Crystal; Space group; System; observed; Theory; Remark; Result
Cd₂Hg₂BeTe₅; R3m, rhombohedral; -; -; PBEsol+D3(BJ); -; electron band mass 0.05 m_e
ordered Ga₀.₅Al₀.₅P; R3m, rhombohedral; -; -; GFN1-xTB (tight binding); -; frequency of the lowest Γ-point optical mode (negative values denote imaginary frequencies) 82.46 cm^-1
ordered Cd₀.₅Zn₀.₅Te; P3m1, trigonal; -; -; LDA; -; "G_VRH 19.07 GPa; E_VRH 50.62 GPa; elastic stiffness coefficient c11 73.88 GPa; elastic stiffness coefficient c12 37.21 GPa; elastic stiffness coefficient c13 31.08 GPa"
AlB3N4; R3m; -; -; PBE; without LO-TO splitting; highest-frequency Γ mode without LO–TO splitting 1203 cm^-1
zinc blende SnC; -; -; -; MACE-MPA-0 (machine-learned potential); -; cell volume per atom 16.1 Å³ per atom
ordered Mg₀.₅Cd₀.₅S; R3̄m, rhombohedral; -; -; PBE; -; "cell parameter a 3.797 Å; c-axis lattice parameter 18.61 Å; mass per unit volume 4.306 g/cc; ⟨d_NN⟩ 2.662 Å; minimum first-shell distance around Cd 2.736 Å; maximum first-shell bond length around cadmium 2.736 Å"
ScZrPd4; F-43m; -; -; PBEsol; -; near-Fermi-level density of states (DOS, window half-width ≈ 0.2 eV) 0.834 states/eV per atom
cubic CsCdCl3; Pm-3m; -; CsCdCl3 (6-layer polytype, P63/mmc): formation enthalpy -873 kJ/mol, or -1.81 eV/atom (powder, 298.1 K, solution calorimetry); r2SCAN; -; formation energy -1.77 eV per atom
TaFeGe; P-62m; -; -; PBE+rVV10L; -; "near-Fermi-level density of states (DOS, window half-width ≈ 0.2 eV) 0.766 states/eV per atom; near-E_F spin polarization -4.28 %; largest local magnetic moment (spin contribution) 0.146 μ_B"
theta-TaN; P6̄m2, hexagonal; +0.5% biaxial strain in the (0001) plane; -; PBE; -; "near-Fermi-level density of states (DOS, window half-width ≈ 0.2 eV) 0.035 states/eV per atom; total energy per atom referenced to zero strain 1.120 meV/atom; average in-plane stress (σ_xx + σ_yy)/2 (tensile > 0) 3.850 GPa"
ordered Ta₀.₅Nb₀.₅Ru; P4/mmm, tetragonal; +3% biaxial strain in the (100) plane; -; PBEsol; -; "c-axis lattice parameter 7.034 Å; mass per unit volume 12.23 g/cc; ⟨d_NN⟩ 2.732 Å; minimum first-shell distance around Nb 2.861 Å; maximum first-shell bond length around niobium 3.110 Å; relative change in the (100) interplanar spacing -2.229 %"
L10 FeNi; -; started as P4/mmm; Fe0.5Ni0.5 (alloy, Fm-3m): ordered moment 2.54 μB (single crystal, for Fe, 300 K, disordered, neutron scattering); PBEsol; -; "near-Fermi-level density of states (DOS, window half-width ≈ 0.2 eV) 0.629 states/eV per atom; ⟨v_F⟩ 4.623 10⁵ m/s; near-E_F spin polarization -30.18 %; largest local magnetic moment (spin contribution) 2.529 μ_B; energy relative to the CsCl-type phase -161.5 meV/atom"
AlGa₃InP₅; Imm2, orthorhombic; -; -; SevenNet-0 (machine-learned potential); -; formation energy -0.42 eV per atom
14H-SiC; P3m1, trigonal; -; SiC (phase not stated): formation enthalpy -15 kcal/mol, or -0.325 eV/atom (298 K); SCAN; doubtful: it includes the strain energy of another functional's geometry; formation energy -0.34 eV per atom
Pd2PtCo3O6; C2/m; at 5 GPa; -; PBE; -; "cell parameter a 11.97 Å; cell parameter along the b axis 2.830 Å; c-axis lattice parameter 8.828 Å; mass per unit volume 9.154 g/cc; ⟨d_NN⟩ 1.923 Å; minimum first-shell distance around Pt 1.992 Å"
tetragonal SrC₂; I4/mmm, tetragonal; +1% uniaxial strain along [001]; -; PBE; -; frequency of the lowest Γ-point optical mode (negative values denote imaginary frequencies) 187.5 cm^-1